First-principles data

AgNiAl₂ (No. 187); DFT-PBEsol; mean magnitude of the group velocity on the Fermi surface: 7.161 10⁵ m/s
HoAs (Fm-3m), +1.5% biaxial strain in the (110) plane; DFT-PBE (remark: not the ground state); mean magnitude of the group velocity on the Fermi surface: 0.305 10⁵ m/s; largest on-site spin moment: 3.727 μB
hafnium mononitride (HfN) (No. 194); DFT-PBEsol (remark: doubtful); mean magnitude of the group velocity on the Fermi surface: 5.057 10⁵ m/s
VN (P63/mmc), at 9 GPa; DFT (LDA) (remark: doubtful); mean magnitude of the group velocity on the Fermi surface: 2.458 10⁵ m/s
AlSn (No. 187), uniaxial [0001] strain of -4.5%; DFT-PBE (remark: doubtful); mean magnitude of the group velocity on the Fermi surface: 11.88 10⁵ m/s; ΔE vs. the undeformed cell: 17.73 meV per atom
NiGaZn₂ (No. 123), +1.5% biaxial (001) strain at constant perpendicular cell length; DFT-PBE (remark: doubtful); mean magnitude of the group velocity on the Fermi surface: 6.653 10⁵ m/s; ΔE vs. the undeformed cell: 2.856 meV per atom
VPt₃ (No. 221), -1.5% biaxial (111) strain at constant perpendicular cell length; WC (remark: doubtful); mean magnitude of the group velocity on the Fermi surface: 2.643 10⁵ m/s
NbVN₂ (No. 156), +2% uniaxial deformation along [1-100], cell otherwise fixed; vdW-DF-cx; mean magnitude of the group velocity on the Fermi surface: 2.617 10⁵ m/s
AlBNSb (P3m1), on the lattice of AlBNAs; rev-vdW-DF2 (remark: doubtful); mean magnitude of the group velocity on the Fermi surface: 8.615 10⁵ m/s
nickel trialuminide (NiAl₃) (No. 166), ε_biax = +0.75% in the (0001) plane; rev-vdW-DF2 (remark: doubtful); mean magnitude of the group velocity on the Fermi surface: 6.549 10⁵ m/s
GeSb (Fm-3m), +3% biaxial strain in the (001) plane, other dimensions held; DFT-PBE; mean magnitude of the group velocity on the Fermi surface: 13.45 10⁵ m/s; ΔE vs. the undeformed cell: 19.76 meV per atom; avg. in-plane stress (+ = tension): 3.963 GPa
CoAg₂Cu (No. 25), ε_biax = +3% in the (001) plane; DFT-PBE (remark: doubtful); mean magnitude of the group velocity on the Fermi surface: 2.595 10⁵ m/s
PtMg₂ (No. 225); DFT-PBEsol (remark: doubtful); mean magnitude of the group velocity on the Fermi surface: 9.758 10⁵ m/s
hexagonal close-packed rhenium; DFT-PBE (remark: doubtful); mean magnitude of the group velocity on the Fermi surface: 4.999 10⁵ m/s
HfZrSi2 (Cmmm); DFT-PBEsol (remark: doubtful); mean magnitude of the group velocity on the Fermi surface: 4.408 10⁵ m/s
gold diantimonide (AuSb₂) (No. 225), in the AuGa₂ lattice; DFT-PBEsol (remark: doubtful); mean magnitude of the group velocity on the Fermi surface: 9.914 10⁵ m/s
AgCuSn2 (P3m1); PBE+D3 (remark: doubtful); mean magnitude of the group velocity on the Fermi surface: 9.351 10⁵ m/s
cubic terbium dihydride, ε_biax = -0.75% in the (111) plane; DFT-PBEsol (remark: not the ground state); mean magnitude of the group velocity on the Fermi surface: 0.626 10⁵ m/s; spin polarization near the Fermi level: -91.33 %; largest on-site spin moment: 5.777 μB; ΔE vs. the undeformed cell: -9.081 meV per atom; avg. in-plane stress (+ = tension): -1.324 GPa [observed: unstrained TbH2 (Fm-3m): ordered moment = 7.9 μB (for Tb, 4 K, powder neutron diffraction)]
CsCl-type IrAl; DFT-r2SCAN; mean magnitude of the group velocity on the Fermi surface: 5.002 10⁵ m/s; polycrystalline shear modulus in the Voigt-Reuss-Hill approximation: 105.2 GPa; modulus of elasticity (Hill average): 276.7 GPa; elastic stiffness coefficient c11: 340.5 GPa; elastic stiffness coefficient c12: 203.9 GPa; elastic stiffness coefficient c44: 140.5 GPa
YPb₂ (No. 191); revTPSS; mean magnitude of the group velocity on the Fermi surface: 6.126 10⁵ m/s
elemental mercury (Hg) (No. 191), +1.6% uniaxial deformation along [0001], cell otherwise fixed; PBE+D3; mean magnitude of the group velocity on the Fermi surface: 9.884 10⁵ m/s
zirconium mononitride (ZrN) (No. 194), -1.5% biaxial (11-20) strain at constant perpendicular cell length; DFT-PBEsol (remark: doubtful); mean magnitude of the group velocity on the Fermi surface: 4.859 10⁵ m/s
Mg2TlGa (F-43m); DFT-PBE (remark: doubtful); mean magnitude of the group velocity on the Fermi surface: 9.587 10⁵ m/s
RhCu (No. 187); DFT-PBE; mean magnitude of the group velocity on the Fermi surface: 2.982 10⁵ m/s; energy relative to the Pmma phase: -23.98 meV per atom
L10 NiCu, ε_biax = +4.5% in the (100) plane; DFT-PBEsol; mean magnitude of the group velocity on the Fermi surface: 2.685 10⁵ m/s; ΔE vs. the undeformed cell: 44.13 meV per atom; avg. in-plane stress (+ = tension): 13.87 GPa
SnAl2 (P-3m1), on the lattice of GaAl2; DFT-PBE (remark: doubtful); mean magnitude of the group velocity on the Fermi surface: 13.36 10⁵ m/s
NbN (Fm-3m); DFT-PBE; mean magnitude of the group velocity on the Fermi surface: 8.260 10⁵ m/s
HfMoN₂ (No. 164), ε_biax = +1% in the (11-20) plane; DFT-PBE (remark: doubtful); mean magnitude of the group velocity on the Fermi surface: 3.363 10⁵ m/s
Nb₂CuAl (No. 47), ε_biax = -0.5% in the (001) plane; BLYP (remark: doubtful); mean magnitude of the group velocity on the Fermi surface: 3.488 10⁵ m/s
titanium diselenide (TiSe₂) (No. 164), in the SnSe₂ lattice; PBE+D3(BJ); mean magnitude of the group velocity on the Fermi surface: 2.008 10⁵ m/s
cupric chloride (CuCl₂) (No. 123); r2SCAN+D3(BJ); mean magnitude of the group velocity on the Fermi surface: 4.727 10⁵ m/s
TaZrN₂ (No. 123); DFT-PBEsol (remark: doubtful); mean magnitude of the group velocity on the Fermi surface: 9.190 10⁵ m/s